Calculated properties

[optB88-vdW] Zr2NbN3 (space group P-3m1): density of states within about 0.2 eV of the Fermi level = 0.367 states/eV per atom
[DFT-PBEsol] ZrTa8AlC6 (space group No. 187), biaxially strained by -1.6% in the (0001) plane: density of states within about 0.4 eV of the Fermi level = 0.375 states/eV per atom, energy relative to the unstrained cell = 11.47 meV/atom, mean in-plane stress, positive in tension = -8.957 GPa
[DFT-PBEsol] InBPAs (space group Pmm2): bulk modulus = 90 GPa
[DFT-PBEsol] rock salt ZnS: volume = 15.8 Å³/atom; vs observed: ZnS (16-layer polytype, P63mc): volume = 19.78 Å³/atom (diffraction)
[DFT-PBEsol] TiO2 (space group No. 62), biaxially strained by +4.5% in the (010) plane: energy relative to the unstrained cell = 40.18 meV/atom, mean in-plane stress, positive in tension = 8.430 GPa
[DFT (r2SCAN)] NiAs-type NbS (space group P63/mmc): volume = 15.6 Å³/atom; vs observed: volume = 15.42 Å³/atom (diffraction)
[LAK] B2 YCu: density of states within about 0.2 eV of the Fermi level = 0.581 states/eV per atom, mean Fermi velocity = 6.122 10⁵ m/s
[DFT-PBE] ZrMn6Al3As3 (space group No. 187), biaxially strained by +3% in the (0001) plane: computed band gap = 0.00 eV
[DFT (LDA)] AlGa3Sb4 (space group P-43m): computed band gap = 0.00 eV
[PBEsol+U] ordered PbHf0.5Ti0.5O3 (space group No. 99), (100) in-plane biaxial strain of +1.5%, no out-of-plane cell relaxation: hole mass (harmonic mean over directions) = 0.556 m_e, energy relative to the unstrained cell = 5.085 meV/atom, mean in-plane stress, positive in tension = 3.861 GPa
[LDA (VWN)] SrMnO3 (space group Pm-3m) (remark: not the ground state): largest spin moment on one atom = 2.460 μB; vs observed: ordered moment = 2.6 μB (cubic perovskite, for Mn)
[DFT (LDA)] rock-salt AgCl (space group Fm-3m), +1.6% uniaxial strain along [001], other dimensions held: mean electronic relative permittivity = 5.337, long-wavelength refractive index (mean over directions) = 2.310, birefringence (extraordinary less ordinary index) = -0.028; vs observed: unstrained AgCl (Fm-3m): electronic permittivity = 4 (square of refractive index), refractive index = 2.0105 (at 1500 nm, 297.05 K)
[MACE-MPA-0 (machine-learned potential)] HfNbO4 (space group No. 7) (remark: without LO-TO splitting): highest zone-center phonon frequency = 630 cm-1
[DFT-PBE] NaCoO2 (space group No. 59): largest spin moment on one atom = 1.595 μB, energy relative to the R-3m structure = 142.4 meV/atom
[DFT-PBE] TiNb2TaO8 (space group No. 6), biaxially strained by +3.6% in the (010) plane (remark: doubtful): largest spin moment on one atom = 0.000 μB, energy relative to the unstrained cell = 27.03 meV/atom
[DFT (r2SCAN)] ordered Mg0.5Zn0.5WO4 (space group No. 3) (remark: doubtful): hole mass (harmonic mean over directions) = 2.381 m_e
[DFT (LDA)] Na2Mn3VO8 (space group R-3m), at 4 GPa: density of states within about 0.4 eV of the Fermi level = 0.545 states/eV per atom, spin polarisation near the Fermi level = -6.95 %, largest spin moment on one atom = 2.553 μB
[GFN1-xTB (tight binding)] B2NP (space group No. 8), biaxially strained by +1.5% in the (001) plane: computed smallest direct gap = 1.845 eV
[DFT-PBE] BaAl4 (space group I4/mmm), +1.5% biaxial strain in the (001) plane: density of states within about 0.2 eV of the Fermi level = 0.277 states/eV per atom, energy relative to the unstrained cell = 3.199 meV/atom, mean in-plane stress, positive in tension = 1.375 GPa
[DFT (LDA)] Nb (space group Im-3m): volume = 17.4 Å³/atom; vs observed: volume = 18.56 Å³/atom (diffraction)
[DFT (LDA)] YSi2NbO8 (space group No. 119): computed smallest direct gap = 2.655 eV
[PBE+D3] InGaSb2 (space group P3m1), +2% biaxial strain in the (0001) plane: volume = 33.4 Å³/atom
[DFT-PBE] InPS4 (space group No. 82), P = 3 GPa: change in volume = -11.89 %
[hybrid DFT (HSE06)] Ba2SrTi3O9 (space group No. 164): computed smallest direct gap = 3.410 eV